DFT results

rigid-ion Morse (force field) predicts that tetragonal perovskite O3SnSr has a volume of 13.4 Å³/atom. Experiment gives O3SnSr (Pnma) a volume of 13.13 Å³/atom (diffraction).